DFT results

intermetallic Ti4AgZn (P4/mmm, no. 123) by PBEsol+DMFT → maximum dynamically screened moment of a d shell in the paramagnetic state 0.127 μ_B, maximum short-time (τ = 0) d-shell moment 1.689 μ_B, quasiparticle mass enhancement 1.187
Cu2MgSiS4 (I-42m) by r2SCAN → mean atomic volume 19 A^3/atom; vs lab value: Cu2MgSiS4 (Pmn21): volume = 18.83 Å³/atom (293 K, diffraction)
Rb3AuI2 (I4/mmm) by LDA → reciprocal of the direction-averaged inverse hole effective mass 1.513 m_0, Voigt–Reuss–Hill shear modulus 6.11 GPa, Young's modulus E in the Hill approximation 16.09 GPa, elastic stiffness c11 22.87 GPa, elastic stiffness c12 18.01 GPa
PoCl (C2/m, no. 12), (001) plane strained biaxially by +2.25% by LDA+SOC → calculated lowest direct band-gap energy E_dir 0.537 eV
Ag2GaBSSe3 (P1, no. 1), (001) plane strained biaxially by -1% by PBEsol+D3(BJ) → mean atomic volume 20 A^3/atom
yttrium scandium aluminum nitride YScAlN3 (P3m1, no. 156) by N12 (remark: doubtful: the gap is so narrow that the bands may be inverted) → reciprocal of the direction-averaged inverse hole effective mass 0.438 m_0
calcium palladium arsenide Ca3PdAs4 (Immm, no. 71) by PBEsol → formation energy -0.9 eV/atom
sodium thallium indium fluoride Na2TlInF6 (R3, no. 146), shear strain of +4.5% between the [0001] and [11-20] directions by LDA → calculated band gap 3.8 eV
CdZn3S3Te (P3m1, no. 156), under 0.5 GPa by PBEsol (remark: without LO-TO splitting) → maximum zone-center phonon frequency (no LO-TO splitting) 335 cm-1
Cu2SnCl6 (R3) by rVV10 → mean atomic volume 24 A^3/atom
TiCuRhGa (F-43m) by r2SCAN → DOS within ~0.2 eV of EF 0.750 states/eV per atom, mean carrier speed at the Fermi energy 3.063 10⁵ m/s, direction-averaged Drude plasma frequency 3.862 eV, ρ × λ (directional average) 10.88 10⁻¹⁶ Ω m²
potassium sodium cadmium telluride KNaCdTe2 (I-4m2, no. 119) by PET-OMAD-S (machine-learned potential) → lowest zone-center optical phonon frequency (negative if imaginary) 50.67 cm-1
La2AsTe (P4/mmm, no. 123) by LDA → mean atomic volume 30 A^3/atom
cadmium aluminum oxide Cd2Al2O5 (R3m, no. 160) by LDA → reciprocal of the direction-averaged inverse hole effective mass 2.519 m_0
intermetallic Ti3IrAgIn3 (P-6, no. 174) by HSE06 → formation energy -0.4 eV/atom
sodium indium yttrium iodide Na2InYI6 (R3, no. 146), in the Na2InBiI6 lattice by HSE06 → calculated band gap 3.4 eV
intermetallic Y3NiCu2Al3 (P-62m, no. 189) by optB86b-vdW (remark: doubtful: it includes the strain energy of another functional's geometry) → formation energy -0.5 eV/atom
Zr4Rh4AsP3 (P-43m, no. 215) by LDA → mixing energy relative to ZrRhAs and ZrRhP in the F-43m structure 3.269 meV per atom
hafnium titanium silicide HfTiSi (P4/nmm, no. 129) by MACE-MPA-0 (machine-learned potential) (remark: without LO-TO splitting) → maximum zone-center phonon frequency (no LO-TO splitting) 313 cm-1
Cd2SnSiBi4 (I-4) by LDA → Debye temperature from elastic constants 155.3 K
cesium tin hydride CsSnH (Ama2, no. 40) by HSE06 → mean atomic volume 35 A^3/atom
Sc3CuO6 (P-1), +1.5% biaxial strain in the (010) plane by PBEsol (remark: doubtful) → static dielectric constant 21
magnesium lead sulfide MgPb3S4 (C2/m, no. 12) by PBEsol (remark: without LO-TO splitting) → maximum zone-center phonon frequency (no LO-TO splitting) 252 cm-1
InGa3AlAs5 (R3m) by HSE06 → calculated lowest direct band-gap energy E_dir 0.908 eV
RuPdP (P4/nmm) by PBEsol → K0 182 GPa
In2Ga2PAs3 (R3m, no. 160), (10-10) plane strained biaxially by +1% by r2SCAN → mean atomic volume 25 A^3/atom
intermetallic Hf2Mn2Al3 (P6/mmm, no. 191) by PET-OMat-S (machine-learned potential) (remark: not the ground state) → elastic stiffness c44 71.49 GPa, maximum phonon frequency at Γ (simulation cell) 518.1 cm-1, νH 0.229, longitudinal sound velocity vl (polycrystalline) 4.697 km/s, isotropic aggregate VS 2.784 km/s, Debye temperature from elastic constants 361.9 K
ordered WS1.5Te0.5 (P3m1, no. 156), +2% [11-20] uniaxial strain by PET-OMat-S+D3(BJ) (machine-learned potential) → strain energy per atom 4.421 meV per atom, stress along the uniaxial loading direction (positive for tension) 3.611 GPa
Al3VO4Cl4 (Fmm2), on the lattice of Sc3VO4Cl4 by LDA+U → net spin moment 0.2 μB/atom
titanium platinum arsenide Ti6PtAs2 (P-62m, no. 189) by r2SCAN → DOS within ~0.2 eV of EF 0.715 states/eV per atom
calcium vanadium iodide Ca2VI6 (P-31m, no. 162) by LDA → formation energy -1.6 eV/atom
intermetallic TiCuAl (Imma, no. 74) by MACE-MPA-0 (machine-learned potential) → Voigt–Reuss–Hill shear modulus 70.41 GPa, Young's modulus E in the Hill approximation 176.9 GPa, νH 0.256, longitudinal sound velocity vl (polycrystalline) 6.428 km/s, isotropic aggregate VS 3.680 km/s, Debye temperature from elastic constants 496.5 K